Compound  Symmetry  Case  Method  Remark  Highest Γ-point phonon frequency [cm-1]  expt.
GaBP2  No. 115  -  PBEsol  without LO-TO splitting  675  -
RhAgS2  No. 164  -  PET-OMAD-S (machine-learned potential)  without LO-TO splitting  303  -
Cs3RbNa2P2  P3m1  -  HSE06  doubtful: it relaxed to a cell whose proportions differ from the given one's by over 8%; without LO-TO splitting  183  -
wurtzite CdO  -  uniaxial [1-100] strain of -1%  SOGGA  without LO-TO splitting  436  unstrained CdO (rocksalt, Fm-3m): highest zone-centre phonon = 262 cm⁻¹ (infrared measurements)
AlZn2  No. 65  -  r2SCAN  without LO-TO splitting  267  -
Zr2Hf  No. 191  -  HSE06  without LO-TO splitting  152  -
Au2KCs3AsP  No. 6  +2% (001) biaxial strain, out-of-plane dimension fixed  r2SCAN  without LO-TO splitting  283  -
AlCuPt2  No. 139  -  PET-OMat-S (machine-learned potential)  without LO-TO splitting  270  -
MgTe  No. 166  uniaxial [11-20] strain of -2%  r2SCAN+D3(BJ)  without LO-TO splitting  266  -
Al5BN6  No. 157  uniaxial [0001] strain of +1%  r2SCAN  without LO-TO splitting  817  -
BiIn4Sb3  No. 215  -  PBEsol  without LO-TO splitting  167  -
Cu7Rh  No. 123  -  PET-OMAD-S (machine-learned potential)  without LO-TO splitting  253  -
SnBi3  Pmm2  -  MACE-MPA-0 (machine-learned potential)  doubtful: it relaxed to a cell whose proportions differ from the given one's by over 8%; without LO-TO splitting  85  -
BiCuS2  No. 62  uniaxial [001] strain of -1.6%  PBEsol  without LO-TO splitting  325  -
Hg2AgBS4  No. 82  in the AgHg2BSe4 lattice  PET-OMat-S (machine-learned potential)  without LO-TO splitting  483  -
MgHg2Se2Te  Cm  -  r2SCAN  without LO-TO splitting  276  -